Calculated properties

Ni4Co8Pd3Pt (P3m1, no. 156) | DFT (PBEsol) | calculated bandgap 0.00 eV
SrGa2Si2(11-20) surface (P-3m1, no. 164), 8.4 Å thick layer | hybrid DFT (HSE06) | calculated bandgap 0.40 eV
WMoTe4 (Cmm2, no. 35), free-standing 2D crystal, number of layers: 1 | MS1 | calculated bandgap 1.10 eV
EuPd3 (Pm-3m), (111) surface, 4.7 Å film | HSEsol | calculated bandgap 0.00 eV
Na2ZnSnSSe3 (Cm) | r2SCAN0 | calculated bandgap 2.31 eV
MnP-type nickel monosilicide(001) surface, 5.5 Å thick layer | DFT (PBEsol) | calculated bandgap 0.00 eV [expt.: bulk NiSi (Pnma): band gap = 0 eV (metallic, no gap)]
In4GaAs3N2 (C2/m, no. 12) | DFT (PBEsol) | calculated bandgap 0.00 eV
Sr2RhZn(11-20) surface (R3m, no. 160), 8.6 Å thick layer | HSE12s | calculated bandgap 0.00 eV
Sc3PtZn3Si2 (P-62m) | HSE12s | calculated bandgap 0.00 eV
Mg3Y2Au4 (P-3m1), (11-20) surface, 9.5 Å film | hybrid DFT (HSE06) | calculated bandgap 0.00 eV
KAgF3 (potassium trifluoroargentate(II)) (Pnma, no. 62), (100) surface, 9.2 Å thick layer | hybrid DFT (HSE06) | calculated bandgap 0.00 eV
CdSn3Se4(10-10) surface (R-3m, no. 166), 3.6 Å thick layer | DFT (PBEsol) (remark: doubtful: the gap is so narrow that the bands may be crossed or inverted) | calculated bandgap 0.07 eV
Nb3Ru (Cmcm), (110) surface, 10.4 Å film | hybrid DFT (HSE06) | calculated bandgap 0.00 eV
Sc3RhNi2(110) surface (P4/mmm, no. 123), 4.4 Å thick layer | r2SCAN+rVV10 | calculated bandgap 0.00 eV
LuPtP(11-20) surface (P-6m2, no. 187), 6.1 Å thick layer | DFT (r2SCAN) | calculated bandgap 0.00 eV
β-NaFeO2-type zinc germanium nitride(010) surface, 9.6 Å thick layer | LAK | calculated bandgap 2.14 eV [expt.: bulk ZnGeN2 (Pna21): band gap = 3.2 eV (powder, diffuse reflectance at room temperature)]